DFT results

## GaFe₃N in Cmcm, +1% isotropic strain within the (001) plane
r2SCAN results
lattice constant a: 2.842 Å
lattice constant b: 10.14 Å
lattice constant c: 7.641 Å
density: 7.581 g/cm³
mean distance to the nearest neighbour: 2.047 Å
shortest distance from Ga to its first shell of neighbours: 2.480 Å

## Mg2MnN3 in P-1
PBEsol results
density: 3.482 g/cm³
mean distance to the nearest neighbour: 1.845 Å
lattice constant a: 5.064 Å
lattice constant b: 5.311 Å
lattice constant c: 5.903 Å
mean distance from the Mg site to its 7 nearest neighbours: 2.404 Å

## Al₃Co₄Ge in P4/mmm, under an applied pressure of 10 GPa
PBEsol results
density of states within about 0.2 eV of the Fermi level: 0.523 states/eV per atom
spin polarisation near the Fermi level: 25.53 %
largest spin moment on one atom: 0.494 μB

## CoFeSe in P-3m1
rev-vdW-DF2 results
volume: 15.2 Å³ per atom

## TaHfS₂Se₂ in C2/m, -0.75% isotropic strain within the (100) plane
rev-vdW-DF2 results
density of states within about 0.2 eV of the Fermi level: 0.349 states/eV per atom
energy relative to the unstrained cell: 1.380 meV/atom
mean in-plane stress, positive in tension: -1.288 GPa

## LaLiIn5 in P4/mmm
PBEsol results
remark: without LO-TO splitting
highest zone-center phonon frequency: 361 cm⁻¹

## Li10SiP2Se12 in P42mc, +1% uniaxial strain along [100], other dimensions held
r2SCAN results
mean electron effective mass: 0.49 electron masses

## SrZrP2O8 in P-3m1
BEEF-vdW results
hole mass (harmonic mean over directions): 2.320 m_e

## BaMgAgGa in R3m, +2.4% uniaxial strain along [0001]
N12 results
remark: doubtful
energy relative to the unstrained cell: 1.946 meV/atom

## C₁₂H₄At₄Se₂S₄ in P-1
MS1 results
density of states within about 0.4 eV of the Fermi level: 0.228 states/eV per atom

## C₁₀H₈I₂N₂Pt in C2/c, under an applied pressure of 1.5 GPa
HSE06+D3 results
theoretical band gap: 2.46 eV

## PtSnNbTe₆ in R3
r2SCAN results
theoretical band gap: 0.00 eV

## Al₂Ag₃Ni₂Nb in P3m1
r2SCAN results
density: 7.921 g/cm³
mean distance to the nearest neighbour: 2.530 Å
lattice constant a: 4.227 Å
lattice constant c: 7.965 Å
mean distance from the Ag site to its first shell of neighbours: 2.764 Å

## TiAu2Zn in P4/mmm
r2SCAN results
theoretical band gap: 0.00 eV

## Pb2ZnWO6 in I4/m, at 3 GPa
PBEsol results
volume: 12.4 Å³ per atom

## Ge₃SnSeTe₃ in R3m
optB88-vdW results
mean electron effective mass: 0.26 electron masses

## CdTeSe₂ in C2/m
LDA results
density of states within about 0.2 eV of the Fermi level: 0.158 states/eV per atom

## InOBr in Pmmn
r2SCAN+D3(BJ) results
density: 5.453 g/cm³
mean distance to the nearest neighbour: 2.315 Å
lattice constant a: 3.639 Å
lattice constant b: 4.067 Å
lattice constant c: 8.671 Å
mean distance from the In site to its 4 nearest neighbours: 2.195 Å
measured: a = 3.611 Å (quoted from ICSD 24059, on the paper's own axes)

## Ni₂PtFeMn₂ in P3m1
r2SCAN results
volume: 12.9 Å³ per atom

## Cr₈NbTaHf₂ in P-4m2
AM05 results
formation energy: -0.10 eV per atom

## RbPbBi in P63mc
HSE06 results
theoretical band gap: 0.43 eV

## Sn₃Rh₅ in Cmmm, -2.4% isotropic strain within the (001) plane
r2SCAN results
longest distance from Rh to its first shell of neighbours: 3.063 Å
strain normal to the (001) plane: 2.418 %

## CSe₂ in P4₂/mnm
r2SCAN+D3(BJ) results
remark: doubtful
volume: 31.0 Å³ per atom

## RbTe in Pbam, uniaxially strained by +1.6% along [100]
HSE06@PBE results
theoretical smallest direct gap: 1.709 eV

## Cs2K2Mg4Sb3As in I4mm
PBEsol results
elastic constant C13: 12.48 GPa
elastic constant C33: 23.46 GPa
elastic constant C44: 7.88 GPa
Poisson's ratio (Hill average): 0.246
longitudinal speed of sound in a polycrystal: 3.130 km/s
transverse speed of sound in a polycrystal: 1.816 km/s

## TiHfCa₂O₆ in I4/m
PBEsol results
volume: 11.9 Å³ per atom

## GaAu₆ in R-3
HSE06 results
volume: 17.4 Å³ per atom

## Zn₂Cd₂Se₃Te in C2, +1% equibiaxial strain in (001), other strain components zero
HSE06 results
mean distance to the nearest neighbour: 2.563 Å
shortest distance from Zn to its first shell of neighbours: 2.499 Å
longest distance from Zn to its first shell of neighbours: 2.655 Å

## CuAgPtCo in Pmm2
EAM (force field) results
shear modulus (Hill average): 38.07 GPa
Young's modulus (Hill average): 105.2 GPa
Poisson's ratio (Hill average): 0.381
longitudinal speed of sound in a polycrystal: 3.890 km/s
transverse speed of sound in a polycrystal: 1.705 km/s
elastic Debye temperature: 240.8 K

## TiZrHfSiS₈ in I-4
PBEsol results
remark: doubtful
mean electron effective mass: 1.79 electron masses

## Ga2AlP3 in Cm, at 4 GPa
r2SCAN results
theoretical smallest direct gap: 1.989 eV

## Pt₃V in P6₃/mmc, alternating spin-up and spin-down (0001) planes
PBEsol results
volume: 14.4 Å³ per atom
measured: Pt3V (Pm-3m): volume 14.49 Å³/atom (diffraction)